Simulation summary

1. TaW4Cr4 (space group I4/mmm), at 3 GPa: r2SCAN meta-GGA lattice parameter a 9.119 angstrom, c-axis length 3.044 angstrom, calculated density 14.75 g/cm3, average nearest-neighbor distance 2.590 angstrom, shortest Cr nearest-neighbour distance 2.559 angstrom, distance from chromium to the furthest atom in its first coordination sphere 3.105 angstrom
2. Mn-Pt-Ni compound Mn3Pt4Ni (space group Cmmm, No. 65): DFT (PBEsol) lattice parameter a 7.361 angstrom, lattice constant b 7.696 angstrom, c-axis length 3.839 angstrom, calculated density 15.33 g/cm3, average nearest-neighbor distance 2.653 angstrom, shortest Mn nearest-neighbour distance 2.649 angstrom
3. LiNb3O8 (space group P21/c): r2SCAN meta-GGA lattice parameter a 7.494 angstrom, lattice constant b 5.025 angstrom, c-axis length 15.33 angstrom, calculated density 4.987 g/cm3, average nearest-neighbor distance 1.892 angstrom, angle β between the conventional lattice vectors a and c 107.3 deg; vs experiment: a = 7.456 Å (powder X-ray diffraction, on the paper's own axes)
4. Ti-Co-Ir compound Ti6Co5Ir (space group Immm, No. 71): DFT (PBEsol) lattice parameter a 4.207 angstrom, lattice constant b 5.935 angstrom, c-axis length 12.60 angstrom, calculated density 8.169 g/cm3, average nearest-neighbor distance 2.548 angstrom, shortest Ir nearest-neighbour distance 2.601 angstrom
5. MgCd2HgS4 (space group I-42m): HSE06 hybrid DFT lattice parameter a 5.827 angstrom, c-axis length 11.72 angstrom, calculated density 4.824 g/cm3, average nearest-neighbor distance 2.490 angstrom
6. Mo3Se4Te2 (space group P3m1, No. 156), under 3 GPa: r²SCAN+D3(BJ) lattice parameter a 3.337 angstrom, c-axis length 19.93 angstrom, calculated density 7.418 g/cm3, average nearest-neighbor distance 2.579 angstrom
7. Ni2In3 (space group P-3m1), -1.2% uniaxial strain along [0001]: r2SCAN meta-GGA lattice parameter a 4.392 angstrom, c-axis length 5.252 angstrom, calculated density 8.740 g/cm3, average nearest-neighbor distance 2.610 angstrom, shortest In nearest-neighbour distance 2.601 angstrom, distance from indium to the furthest atom in its first coordination sphere 3.144 angstrom; vs experiment: unstrained Ni2In3 (P-3m1): a = 4.387, c = 5.295 Å (diffraction)
8. indium pyrosilicate (space group Fd-3m, No. 227): HSE06 hybrid DFT lattice parameter a 9.417 angstrom, calculated density 6.329 g/cm3, average nearest-neighbor distance 1.861 angstrom, shortest Si nearest-neighbour distance 1.795 angstrom, distance from silicon to the furthest atom in its first coordination sphere 1.795 angstrom; vs experiment: a = 9.413 Å (powder, X-ray diffraction); In2Si2O7 (C2/m): density = 5112 kg/m³
9. In5AlP4Sb2 (space group Cm, No. 8), +0.5% [010] uniaxial strain: r2SCAN meta-GGA lattice parameter a 22.25 angstrom, lattice constant b 4.306 angstrom, c-axis length 7.391 angstrom, calculated density 4.817 g/cm3, average nearest-neighbor distance 2.547 angstrom, shortest Sb nearest-neighbour distance 2.634 angstrom
10. Mo-Al compound Mo6Al7 (space group R-3m, No. 166), +1% [0001] uniaxial strain: r2SCAN meta-GGA lattice parameter a 5.015 angstrom, c-axis length 26.68 angstrom, calculated density 6.555 g/cm3, average nearest-neighbor distance 2.556 angstrom, shortest Mo nearest-neighbour distance 2.510 angstrom, distance from molybdenum to the furthest atom in its first coordination sphere 3.157 angstrom
11. Au-Sn-Bi compound AuSnBi (space group P-43m, No. 215): r2SCAN meta-GGA lattice parameter a 6.881 angstrom, calculated density 10.70 g/cm3, average nearest-neighbor distance 2.915 angstrom
12. C4HClN2S2 (space group P2_1/c, No. 14), under 1 GPa: r²SCAN+D3(BJ) lattice parameter a 7.401 angstrom, lattice constant b 10.83 angstrom, c-axis length 7.705 angstrom, calculated density 1.964 g/cm3, average nearest-neighbor distance 1.350 angstrom, shortest C nearest-neighbour distance 1.082 angstrom
13. Pt5S8Se2 (space group P-3m1, No. 164), under 0.5 GPa: HSE06+D3 lattice parameter a 3.565 angstrom, c-axis length 25.43 angstrom, calculated density 8.244 g/cm3, average nearest-neighbor distance 2.394 angstrom, shortest Pt nearest-neighbour distance 2.376 angstrom, distance from platinum to the furthest atom in its first coordination sphere 2.467 angstrom
14. lithium bismuth antimonide (Li9BiSb2) (space group Immm, No. 71): HSE06 hybrid DFT lattice parameter a 4.648 angstrom, lattice constant b 6.553 angstrom, c-axis length 13.94 angstrom, calculated density 4.029 g/cm3, average nearest-neighbor distance 2.827 angstrom, shortest Li nearest-neighbour distance 2.821 angstrom
15. La4CuIn3 (space group P4/mmm): r2SCAN meta-GGA lattice parameter a 3.729 angstrom, c-axis length 16.75 angstrom, calculated density 6.870 g/cm3, average nearest-neighbor distance 3.335 angstrom
16. Sr-Cd-Bi compound Sr9Cd4Bi9 (space group Pbam, No. 55), -1% (010) biaxial strain: r2SCAN meta-GGA lattice parameter a 13.22 angstrom, lattice constant b 23.77 angstrom, c-axis length 4.863 angstrom, calculated density 6.776 g/cm3, average nearest-neighbor distance 3.148 angstrom, shortest Cd nearest-neighbour distance 2.936 angstrom; vs experiment: unstrained Sr9Cd4Bi9 (Ca9Mn4Bi9 type, Pbam): density = 6.8 g/cm³ (X-ray diffraction)